{"compound": "NbCu2", "space_group": "I4/mmm", "system": "on the lattice of NbPt2", "method": "WC", "D(E) averaged from about 0.2 eV below to about 0.2 eV above EF [states/eV per atom]": 1.088, "average electron speed at the Fermi level [10⁵ m/s]": 2.759}
{"compound": "Cr3Si", "space_group": "Fm-3m", "system": "+1.6% uniaxial strain along [001], other dimensions held", "method": "DFT-r2SCAN", "remark": "doubtful", "D(E) averaged from about 0.2 eV below to about 0.2 eV above EF [states/eV per atom]": 0.673, "average electron speed at the Fermi level [10⁵ m/s]": 2.490, "spin polarization near EF [%]": -99.98, "maximum atom-resolved spin moment [Bohr magnetons]": 2.225, "ΔE vs. the undeformed cell [meV per atom]": 2.113, "uniaxial stress σ (positive in tension) [GPa]": 2.990}
{"compound": "AuCuCoSn", "space_group": "P3m1", "system": "at 10 GPa", "method": "DFT-PBEsol", "D(E) averaged from about 0.2 eV below to about 0.2 eV above EF [states/eV per atom]": 0.609, "average electron speed at the Fermi level [10⁵ m/s]": 3.658, "Drude plasma energy ħω_p averaged over directions [eV]": 4.182, "unscreened plasma energy in the basal plane [eV]": 4.435, "free-carrier plasma energy in the c direction [eV]": 3.626, "ρ0λ averaged over transport directions [10⁻¹⁶ Ω m²]": 11.77}
{"compound": "W₂TiCN₂", "space_group": "Amm2, No. 38", "method": "rMS-RPBEl", "D(E) averaged from about 0.2 eV below to about 0.2 eV above EF [states/eV per atom]": 0.058}
{"compound": "GaAgSc", "space_group": "P6̄m2, No. 187", "system": "-0.75% uniaxial strain along [1-100]", "method": "DFT-PBEsol", "D(E) averaged from about 0.2 eV below to about 0.2 eV above EF [states/eV per atom]": 0.726, "average electron speed at the Fermi level [10⁵ m/s]": 4.314, "ΔE vs. the undeformed cell [meV per atom]": 0.487, "uniaxial stress σ (positive in tension) [GPa]": -1.239}
{"compound": "Al₄Pt", "space_group": "R3̄m, No. 166", "method": "r²SCAN+SOC", "D(E) averaged from about 0.2 eV below to about 0.2 eV above EF [states/eV per atom]": 0.366}
{"compound": "TiFe5", "space_group": "F-43m", "system": "at 5 GPa", "method": "r²SCAN+rVV10", "remark": "doubtful", "D(E) averaged from about 0.2 eV below to about 0.2 eV above EF [states/eV per atom]": 0.404, "spin polarization near EF [%]": -38.82, "maximum atom-resolved spin moment [Bohr magnetons]": 3.090}
{"compound": "PbZnCu₂Te₄", "space_group": "I4̄2m, No. 121", "method": "DFT-PBEsol", "D(E) averaged from about 0.2 eV below to about 0.2 eV above EF [states/eV per atom]": 0.320, "GH [GPa]": 17.60, "Young's modulus E in the Hill approximation [GPa]": 47.29, "elastic modulus C11 [GPa]": 65.74, "elastic modulus C12 [GPa]": 42.38, "elastic modulus C13 [GPa]": 43.05}
{"compound": "AlGa₃Ca", "space_group": "I4mm, No. 107", "system": "on the lattice of BaGa3Al", "method": "WC", "D(E) averaged from about 0.2 eV below to about 0.2 eV above EF [states/eV per atom]": 0.310}
{"compound": "Pt₂Mn₃", "space_group": "P4/mmm, No. 123", "system": "on the lattice of Mn3Ni2", "method": "DFT-r2SCAN", "remark": "doubtful: it relaxed to a cell whose proportions differ from the given one's by over 8%", "D(E) averaged from about 0.2 eV below to about 0.2 eV above EF [states/eV per atom]": 0.550, "spin polarization near EF [%]": -28.44, "maximum atom-resolved spin moment [Bohr magnetons]": 3.989}
{"compound": "Si2GeSn", "space_group": "P3m1", "system": "-3% biaxial strain in the (10-10) plane, other dimensions held", "method": "AM05", "D(E) averaged from about 0.2 eV below to about 0.2 eV above EF [states/eV per atom]": 0.136, "Drude plasma energy ħω_p averaged over directions [eV]": 1.652, "ρ0λ averaged over transport directions [10⁻¹⁶ Ω m²]": 75.93}
{"compound": "PdAu₂In₂", "space_group": "P3̄m1, No. 164", "method": "DFT-PBEsol", "D(E) averaged from about 0.2 eV below to about 0.2 eV above EF [states/eV per atom]": 0.368, "Drude plasma energy ħω_p averaged over directions [eV]": 7.402, "unscreened plasma energy in the basal plane [eV]": 7.298, "free-carrier plasma energy in the c direction [eV]": 7.604, "ρ0λ averaged over transport directions [10⁻¹⁶ Ω m²]": 9.787, "in-plane ρλ product [10⁻¹⁶ Ω m²]": 9.759}
{"compound": "SnNiAuPd", "space_group": "P3m1, No. 156", "method": "WC", "D(E) averaged from about 0.2 eV below to about 0.2 eV above EF [states/eV per atom]": 0.497, "average electron speed at the Fermi level [10⁵ m/s]": 4.684}
{"compound": "AgMgBa", "space_group": "I4/mmm, No. 139", "method": "rSCAN", "D(E) averaged from about 0.2 eV below to about 0.2 eV above EF [states/eV per atom]": 0.749}
{"compound": "NiPt₂Sc", "space_group": "P4/mmm, No. 123", "method": "WC", "D(E) averaged from about 0.2 eV below to about 0.2 eV above EF [states/eV per atom]": 0.860, "average electron speed at the Fermi level [10⁵ m/s]": 2.857, "spin polarization near EF [%]": -16.66, "maximum atom-resolved spin moment [Bohr magnetons]": 0.235}
{"compound": "Ir₂Si₃", "space_group": "P6₃/mmc, No. 194", "method": "r²SCAN+rVV10", "D(E) averaged from about 0.2 eV below to about 0.2 eV above EF [states/eV per atom]": 0.290}
{"compound": "NiPt2Zn", "space_group": "P4/mmm", "method": "DFT-PBEsol", "D(E) averaged from about 0.2 eV below to about 0.2 eV above EF [states/eV per atom]": 1.018, "average electron speed at the Fermi level [10⁵ m/s]": 3.373, "spin polarization near EF [%]": 0.50, "GH [GPa]": 78.24, "Young's modulus E in the Hill approximation [GPa]": 210.2, "elastic modulus C11 [GPa]": 310.8}
{"compound": "Y2HfNbSi2", "space_group": "P-4m2", "method": "optB88-vdW", "D(E) averaged from about 0.2 eV below to about 0.2 eV above EF [states/eV per atom]": 0.883}
{"compound": "TaNi4Ga", "space_group": "F-43m", "method": "DFT-r2SCAN", "D(E) averaged from about 0.2 eV below to about 0.2 eV above EF [states/eV per atom]": 0.864, "Drude plasma energy ħω_p averaged over directions [eV]": 2.442, "ρ0λ averaged over transport directions [10⁻¹⁶ Ω m²]": 14.34}
{"compound": "NiAs-type IrSb", "system": "+1.2% uniaxial strain along [1-100]", "method": "DFT-PBEsol", "D(E) averaged from about 0.2 eV below to about 0.2 eV above EF [states/eV per atom]": 0.491, "average electron speed at the Fermi level [10⁵ m/s]": 7.233, "ΔE vs. the undeformed cell [meV per atom]": 1.109, "uniaxial stress σ (positive in tension) [GPa]": 1.476}
{"compound": "GaGeSb₂", "space_group": "R3̄m, No. 166", "method": "LAK", "D(E) averaged from about 0.2 eV below to about 0.2 eV above EF [states/eV per atom]": 0.503, "average electron speed at the Fermi level [10⁵ m/s]": 11.01}
{"compound": "CuScMg₂", "space_group": "P4mm, No. 99", "method": "DFT (LDA)", "D(E) averaged from about 0.2 eV below to about 0.2 eV above EF [states/eV per atom]": 0.584}
{"compound": "Ru2CuAl3", "space_group": "Cmmm", "method": "rSCAN", "D(E) averaged from about 0.2 eV below to about 0.2 eV above EF [states/eV per atom]": 0.304}
{"compound": "PbGeAs₂", "space_group": "I4̄2d, No. 122", "system": "on the lattice of CdGeAs2", "method": "HISS", "D(E) averaged from about 0.2 eV below to about 0.2 eV above EF [states/eV per atom]": 0.209}
{"compound": "L12 TiPd3", "space_group": "Pm-3m", "method": "WC", "D(E) averaged from about 0.2 eV below to about 0.2 eV above EF [states/eV per atom]": 0.595, "average electron speed at the Fermi level [10⁵ m/s]": 2.041}
{"compound": "MoSnGe₂", "space_group": "Pmc2₁, No. 26", "method": "DFT-r2SCAN", "D(E) averaged from about 0.2 eV below to about 0.2 eV above EF [states/eV per atom]": 0.191}
{"compound": "Cu3Au-type Mn₃Ge", "system": "+2% biaxial strain in the (001) plane, other dimensions held", "method": "DFT-r2SCAN", "D(E) averaged from about 0.2 eV below to about 0.2 eV above EF [states/eV per atom]": 0.760, "average electron speed at the Fermi level [10⁵ m/s]": 3.041, "spin polarization near EF [%]": -24.18, "maximum atom-resolved spin moment [Bohr magnetons]": 3.326, "ΔE vs. the undeformed cell [meV per atom]": 9.459, "direction-averaged in-plane stress σip (positive for tension) [GPa]": 4.825, "measured": "unstrained Mn3Ge (Pm-3m): ordered moment 0.87 μB (powder, for Mn, saturation magnetisation per Mn)"}
{"compound": "Mo₂W₂ZrC₅", "space_group": "P3m1, No. 156", "system": "on the lattice of TaW2Mo2C5", "method": "DFT-r2SCAN", "D(E) averaged from about 0.2 eV below to about 0.2 eV above EF [states/eV per atom]": 0.340}
{"compound": "Sc₂SbBi", "space_group": "P6₃/mmc, No. 194", "system": "+0.5% biaxial strain in the (0001) plane", "method": "WC", "D(E) averaged from about 0.2 eV below to about 0.2 eV above EF [states/eV per atom]": 0.234}
{"compound": "Pt₂YSc", "space_group": "Amm2, No. 38", "method": "WC", "D(E) averaged from about 0.2 eV below to about 0.2 eV above EF [states/eV per atom]": 0.736, "average electron speed at the Fermi level [10⁵ m/s]": 4.112}
{"compound": "SrNiAuZn2", "space_group": "Cmcm", "method": "AM05", "remark": "doubtful", "D(E) averaged from about 0.2 eV below to about 0.2 eV above EF [states/eV per atom]": 0.533}
{"compound": "ScGeSe3", "space_group": "Cmc21", "system": "+1% biaxial strain in the (010) plane", "method": "rVV10", "D(E) averaged from about 0.2 eV below to about 0.2 eV above EF [states/eV per atom]": 0.340, "ΔE vs. the undeformed cell [meV per atom]": 1.511, "direction-averaged in-plane stress σip (positive for tension) [GPa]": 0.960}